Simulation summary

crystal, space group, system, method, remark, result, lab value
MgCd3S4, R3m, -, MACE-MPA-0 (machine-learned potential), -, cell volume per atom 25.5 Å3/atom, -
WReO6, P4/mmm, P4/mmm before relaxation, PET-OMat-S (machine-learned potential), -, cell volume per atom 14.0 Å3/atom, -
GeSi5N8, Pm, -2% biaxial strain in the (001) plane, HSE06@PBE, -, calculated lowest direct bandgap 5.870 eV, -
Ru3Ir, P-3m1, "+2% biaxial strain parallel to (11-20), zero out-of-plane strain", r²SCAN, -, average nearest-neighbor distance 2.680 angstrom; shortest bond length from Ir to its first coordination sphere 2.711 angstrom; longest Ir bond length in the first coordination shell 2.822 angstrom, -
CdSnO2, P4mm, -, HSE06@PBE, -, calculated Eg 1.31 eV, -
TaNb3C2N2, Pmm2, -, GGA-PBE, "doubtful: the k-mesh, or the interpolation on it, may be too coarse", density of states N(E) averaged over approximately EF ± 0.2 eV 0.457 states/eV per atom, -
Ca2TiMnO6, P4/mmm, -, MACE-MPA-0 (machine-learned potential), not the ground state; without LO-TO splitting, highest-frequency Γ mode without LO–TO splitting 725 cm⁻¹, -
Y2HfGeO7, Cm, "uniaxial [010] strain of +1.6%, laterally clamped", SevenNet-0 (machine-learned potential), -, total energy per atom referenced to zero strain 1.593 meV/atom; longitudinal stress in uniaxial tension (+) or compression (−) 2.066 GPa, -
NbSn2Te6, C2/m, -, optB88-vdW, doubtful: it includes the strain energy of another functional's geometry, enthalpy of formation -0.13 eV atom⁻¹, -
AgNO3, R3m, -, revTPSS, doubtful: it includes the strain energy of another functional's geometry, enthalpy of formation -0.10 eV atom⁻¹, AgNO3 (Pbca): formation enthalpy -124.4 kJ/mol (298 K)
VSSe, P3m1, -, LDA, doubtful: it includes the strain energy of another functional's geometry, enthalpy of formation -0.95 eV atom⁻¹, -
CdSn3O4, -, "freestanding sheet, in-plane uniaxial ε = +2%, ⊥ shortest lattice translation", GGA-PBEsol, doubtful, directional harmonic mean hole mass ⟨1/mh*⟩⁻¹ 3.490 m0, -
Nb2PtCu, P4/mmm, using the Zr2PtCu cell parameters, LDA (VWN), -, density of states N(E) averaged over approximately EF ± 0.2 eV 1.313 states/eV per atom; Fermi-surface average of vF 2.555 10⁵ m/s, -
AuTe2I, Pmma, -, PET-OMat-S (machine-learned potential), -, cell volume per atom 32.2 Å3/atom, volume 30.24 Å³/atom (diffraction)
In2O3, Pbcn, -, SevenNet-0 (machine-learned potential), -, cell volume per atom 12.9 Å3/atom, In2O3 (R-3c): volume 12.61 Å³/atom (diffraction)
rock-salt InN, Fm-3m, +0.75% biaxial strain in the (001) plane, SevenNet-0 (machine-learned potential), -, cell volume per atom 13.2 Å3/atom, unstrained InN (P63mc): volume 15.39 Å³/atom (diffraction)